Computed values

PBE gives Mg2SSe(11-20) surface in P3m1 (d_slab = 12.5 Å) an ionization energy of 6.3 eV.
LDA gives FeNiB2(010) surface in Amm2 (d_slab = 5.6 Å) a mean distance to the nearest neighbour of 1.893 Å, a distance between the film's outermost nuclei of 4.104 Å and a shortest distance between two atoms of 1.756 Å.
PBE gives a (110) slab of rokühnite (H4FeO2Cl2) (d_slab = 17.3 Å) a surface energy of 0.1 J/m2.
In the lab, SiC (P63mc) shows a band gap of 3.26 eV (4H polytype). PBE0@PBE gives 4H-SiC in P63mc a calculated band gap of 3.8 eV.
PBEsol gives the (110) surface of ScNbGa2 in P4/mmm (10.2 Å film) a surface energy of 1.4 J/m2.
PBE gives Rb2S3(100) surface in Cmc21 (d_slab = 15.1 Å) a calculated smallest direct gap of 1.334 eV.
PBE gives δ′-NbN(10-10) surface in P63/mmc (d_slab = 7.8 Å) a density of states within about 0.2 eV of the Fermi level of 0.472 states/eV per atom.
PBE predicts that CoNi2Si6(100) surface in I4/mmm (d_slab = 5.7 Å) has a surface energy of 1.5 J/m2.
PBE+D3(BJ) predicts that clinopyroxene MgGeO3(001) surface (d_slab = 5.1 Å) has an electron affinity of 3.8 eV.
r2SCAN predicts that a neutral vacant platinum site (Va_Pt) in Ru3Pt in Imm2 (calculated in a cell of 36 atoms) has a density of states within about 0.4 eV of the Fermi level of 1.043 states/eV per atom.
LDA predicts that MgSn2O3(010) surface in P21/m (d_slab = 4.0 Å) has a calculated band gap of 2.3 eV.
PBEsol gives a sheet of ZrPtSe4 an electron affinity of 4.9 eV.